DFT results

compound & symmetry & case & method & remark & result & measured \\
\hline
V4CrIr5 & P4/mmm & - & r²SCAN & - & lattice constant a 2.717 Å; lattice constant c 18.27 Å; density 14.99 g/cm³; mean distance to the nearest neighbour 2.640 Å; shortest distance between two atoms 2.606 Å & - \\
MgCd7S4Se4 & P1 & - & r²SCAN & - & lattice constant a 4.237 Å; lattice constant b 8.087 Å; lattice constant c 13.14 Å & - \\
LaAgIn5 & P4/mmm & - & r²SCAN & - & lattice constant a 4.874 Å; lattice constant c 7.616 Å & - \\
InGa4Al3As8 & Pm & Sn dopant on an Al site (site 1 of 3), 1-in-6 replacement & r²SCAN & - & lattice constant a 7.056 Å; lattice constant b 4.100 Å; lattice constant c 13.50 Å; mean distance from the doped site to its 4 nearest neighbours 2.627 Å; change in volume per atom 2.457 % & - \\
In3As2Sb & Pmm2 & - & r²SCAN & - & lattice constant a 4.425 Å; lattice constant b 13.31 Å; lattice constant c 6.252 Å & - \\
GdNiO3 & R-3c & - & PBEsol & - & lattice constant a 5.380 Å; lattice constant c 12.41 Å & - \\
GeSiN2O & Pc & Se dopant on an O site (next to 1 Ge and 1 Si), 1-in-8 replacement & HSE06 & - & lattice constant a 5.136 Å; lattice constant b 8.179 Å; lattice constant c 5.769 Å; mean distance from the doped site to its 2 nearest neighbours 2.237 Å; change in volume per atom 2.470 % & - \\
Mg2Cd4Hg2AsTe7 & P1 & middle pair & r²SCAN & - & lattice constant a 9.117 Å; lattice constant b 9.140 Å; lattice constant c 14.50 Å; shortest distance between the two As atoms 6.542 Å & - \\
MnFe2CoPt2 & P4mm & - & PBEsol & doubtful & lattice constant a 2.612 Å; lattice constant c 10.81 Å; density 13.87 g/cm³; mean distance to the nearest neighbour 2.525 Å; shortest distance between two atoms 2.412 Å & - \\
Sc2InN3 & P4/nmm & - & PBEsol & - & lattice constant a 3.204 Å; lattice constant c 13.64 Å & - \\
TaW3S5Se3 & P1 & Sb substituting for Se (site 3 of 3), 1 in 6 & r2SCAN+D3(BJ) & - & lattice constant a 3.263 Å; lattice constant b 5.663 Å; lattice constant c 13.03 Å; mean distance from the doped site to its 3 nearest neighbours 2.758 Å; change in volume per atom 1.101 % & - \\
SrMg2N2 & P4mm & Si dopant on a N site (site 2 of 2), 1-in-16 replacement & r²SCAN & - & lattice constant a 3.841 Å; lattice constant c 5.710 Å; mean distance from the doped site to its 4 nearest neighbours 2.717 Å; change in volume per atom 3.642 % & - \\
La5Ru3Ga2 & I213 & Pb dopant on a Ga site, 1-in-8 replacement & r²SCAN & - & lattice constant a 9.944 Å; mean distance from the doped site to its 3 nearest neighbours 2.861 Å; change in volume per atom 1.294 % & - \\
In2Ga2Se3Te & Pm & - & r2SCAN+D3(BJ) & - & lattice constant a 6.838 Å; lattice constant b 3.967 Å; lattice constant c 16.81 Å & - \\
TaPd & P4/nmm & As dopant on a Ta site, 1-in-16 replacement & r²SCAN & - & lattice constant a 3.272 Å; lattice constant c 6.086 Å; mean distance from the doped site to its 14 nearest neighbours 2.960 Å; change in volume per atom -0.621 % & - \\
Zr3Pd3Zn2Al & Cm & Cu dopant on a Zn site, 1-in-12 replacement & r²SCAN & - & lattice constant a 7.132 Å; lattice constant b 12.57 Å; lattice constant c 3.483 Å; mean distance from the doped site to its 4 nearest neighbours 2.667 Å; change in volume per atom -0.239 % & - \\
YCu4Ga6 & P-6m2 & Ge substituting for Ga (12-fold site), 1 in 18 & r²SCAN & - & lattice constant a 7.032 Å; lattice constant c 3.957 Å; mean distance from the doped site to its 12 nearest neighbours 2.835 Å; change in volume per atom 0.363 % & - \\
ZrSe3 & P21/m & - & r2SCAN+rVV10 & - & lattice constant a 5.436 Å; lattice constant b 3.762 Å; lattice constant c 9.491 Å; β of the conventional cell 97.56 ° & a = 5.415, b = 3.753 Å (monoclinic quasi-1D ZrSe3, 300 K, powder XRD, on the paper's own axes) \\
TiMoAlN & P63mc & Sb dopant on a Mo site, 1-in-8 replacement & r²SCAN & - & lattice constant a 2.998 Å; lattice constant c 13.75 Å; mean distance from the doped site to its 3 nearest neighbours 2.618 Å; change in volume per atom 3.417 % & - \\
VMo2CrO6 & R3 & Nb substituting for Cr, 1 in 4 & PBEsol & - & lattice constant a 4.646 Å; lattice constant c 15.75 Å; mean distance from the doped site to its 6 nearest neighbours 2.084 Å; change in volume per atom 1.978 % & - \\
Ru7CoAl8 & Cmmm & - & r²SCAN & - & lattice constant a 5.935 Å; lattice constant b 8.388 Å; lattice constant c 8.391 Å & - \\
ZrTiSe4 & P2/m & - & r2SCAN+D3(BJ) & - & lattice constant a 6.089 Å; lattice constant b 3.668 Å; lattice constant c 6.360 Å & - \\
Ca2PdIn8 & P4/mmm & Ti dopant on a Ca site, 12.5% Ti doping & PBEsol & - & lattice constant a 4.643 Å; lattice constant c 11.92 Å; mean distance from the doped site to its 13 nearest neighbours 3.195 Å; change in volume per atom -1.727 % & - \\
La2Zn2In & P4/mbm & - & r²SCAN & - & lattice constant a 7.300 Å; lattice constant c 4.801 Å; density 6.793 g/cm³; mean distance to the nearest neighbour 2.867 Å; shortest distance between two atoms 2.549 Å & - \\